Crystal, Symmetry, Case, Method, Calculated E_gap [eV], measured
ordered Cd₀.₇₅Zn₀.₂₅Te, "Cm, No. 8", +1.5% isotropic strain within the (001) plane, HSE06@PBE, 1.34, -
sodium tetrachlorobismuthate, -, 2D form, HSE06@PBE, 3.78, -
rubidium zirconium selenide (Rb₄ZrSe₄), "P4̄3m, No. 215", at the lattice parameters of Rb₄TiSe₄, optB88-vdW, 2.74, -
rocksalt lanthanum monosulphide, "Fm3̄m, No. 225", -, PW91+SOC, 0.00, "band gap = 0 eV (a metal, no gap)"